Computed values

compound; space group; theory; V(300 K) from PBEsol including phonons [Å³/atom]; experiment
Pt3Rb2Se4; #69; PBEsol, at 300 K with vibrations; 27.61; -
BaO6Rh3; #63; PBEsol, at 300 K with vibrations; 14.62; -
CsUSbO6; Imma; PBEsol, at 300 K with vibrations; 17.48; -
As4CaNa2Zn3; #44; PBEsol, at 300 K with vibrations; 20.45; -
CaRh3B2; P6/mmm; PBEsol, at 300 K with vibrations; 12.94; volume 12.98 Å³/atom (diffraction)
Al2Rh2V; #99; PBEsol, at 300 K with vibrations; 13.27; -
AgNa3O2; #72; PBEsol, at 300 K with vibrations; 14.87; volume 14.74 Å³/atom (diffraction)
Al3LaPd2; #12; PBEsol, at 300 K with vibrations; 18.90; Al3LaPd2 (P6/mmm): volume 18.51 Å³/atom (diffraction)
CrO4Sr; #180; PBEsol, at 300 K with vibrations; 18.28; CrO4Sr (P21/c): volume 14.26 Å³/atom (diffraction)
Lu2O4Sr; #63; PBEsol, at 300 K with vibrations; 14.02; -
CsRbGeF6; P3m1; PBEsol, at 300 K with vibrations; 17.99; -
CuLi5S3; #156; PBEsol, at 300 K with vibrations; 14.97; -